Computed values

Ca3La8N9H2 (R3m) was studied in r2SCAN+rVV10, where its magnetic moment per atom equals 0.02 μ_B/atom.
Ag2GeS3 (Cmc2_1) was studied in r²SCAN, where its computed E_g^dir equals 1.14 eV. In the lab, it shows a smallest direct gap of 2.13 eV (powder, UV-vis diffuse reflectance).
Within HSE, RbPbSnTe2Cl (Pmn2_1) is found to have an E_hull (compound itself excluded from the hull) of 37 meV/atom.
HoThAl6 (P-6m2) was studied in r²SCAN, where its ρ equals 5.71 g cm⁻³, its E_hull (compound itself excluded from the hull) equals 6 meV/atom and its total density of states (TDOS) at E_F equals 0.16 per eV per atom.
Within DD-r2SCANH, lithium hydroxide (P4/nmm) is found to have a DD-r2SCANH minimum direct gap minus fundamental gap of 0.00 eV.
B_Si in 4H-silicon carbide was studied in the study of a defect (r2SCAN, against HSE06's band edges), where its ΔE_f of the defect at midgap under optimal growth conditions for its formation equals 1.38 eV.
Within r²SCAN, HfGeSe (P4/nmm) (face: (0 0 1)) is found to have a {001} Wulff area fraction of 64 %.
Within GGA-PBE, Sc3Zr (I4/mmm) is found to have a magnetic moment per atom of 0.00 μ_B/atom.
Within r²SCAN, Li7Mg2Ga7O16 (Pc) is found to have a ρ of 4.00 g cm⁻³, an E_hull (compound itself excluded from the hull) of 14 meV/atom and a cohesion energy of 4.77 eV/atom.
Within VASP (PBEsol with hybrid band edges), GaP (dopant: Zn, doping density: 10^17/cm³, growth: 900 °C at anion share 0.6) is found to have a log10 hole carrier concentration (cm-3) of 16.97, an acceptor binding energy of 0.0451 eV, a log10(compensating charge concentration [cm^-3]) of 14.15 and a chemical-potential supersaturation of -1.10 eV.
α-sodium molybdate was studied in r²SCAN, where its electron self-trapping energy equals 0.93 eV, its energy of the self-trapped electron level below the conduction band edge equals 2.04 eV and its depth of the self-trapped electron level on Mo equals 2.04 eV.
ZrO2: monoclinic ZrO2 with 1 Nb added, and 2 O and 1 Zr removed, in charge state +2, structure 5d61eb was studied in our DFT code (PBEsol), where its net change in energy since the start equals -0.26 eV.
Within HSE, copper aluminum ditelluride (P-4m2) is found to have a computed E_g^dir of 1.64 eV. As measured, CuAlTe2 (chalcopyrite, I-42d) has a band gap of 2.06 eV (300 K).
The (10-11) facet of protactinium pentoxide (R-3m) was studied in GGA-PBE, where its ionization potential (IP) equals 6.81 eV.
Within r2SCAN+rVV10, LiZr2Te3 (P6_3/mmc) is found to have a ρ of 6.50 g cm⁻³, an E_hull (compound itself excluded from the hull) of 50 meV/atom, a cohesion energy of 4.57 eV/atom and a total density of states (TDOS) at E_F of 0.62 per eV per atom.
The (112) facet of Th2As3Se (P4/nmm) was studied in r²SCAN, where its surface formation energy equals 0.81 J/m².
Within VASP (PBE), Pb in Ag at 400 °C is found to have a solute–vacancy binding energy of 0.291 eV, an attempt rate of 1.41 THz and a log10 of the solute diffusion coefficient in cm²/s of -10.96.
Si: silicon with 1 B and 1 P added, and 4 Si removed, structure 5a31bc was studied in r²SCAN, where its net change in energy since the start equals -0.91 eV.
Within HSE, PbGeS2 (P21/m) is found to have a computed E_g of 1.03 eV.
Within r2SCAN+rVV10, CsAlS2 (I-42d) is found to have a magnetic moment per atom of 0.00 μ_B/atom.
WO2 (P63/mmc) was studied in r²SCAN, where its ρ equals 9.99 g cm⁻³ and its cohesion energy equals 6.61 eV/atom. Experimentally, WO2 (P21/c) has a density of 10.8 g/cm³ and a cohesive energy of 6.71 eV per atom (heats of formation).
Within r2SCAN+rVV10, TlPd2Se3 (R-3m) is found to have a magnetic moment per atom of 0.00 μ_B/atom.
V_O (q = 0) in O3-sodium chromite was studied in r2SCAN+U, where its change in total cell magnetization due to one vacancy equals 0.00 μ_B.
Within our DFT code (r2SCAN), BAs (dopant: Be, doping density: 10^19.34/cm³, growth: 875 °C at anion share 1) is found to have a log10 hole carrier concentration (cm-3) of 19.34, an acceptor binding energy of 0.0464 eV, a log₁₀ of the solute saturation concentration in cm⁻³ of 19.47 and a chemical-potential supersaturation of -0.0603 eV.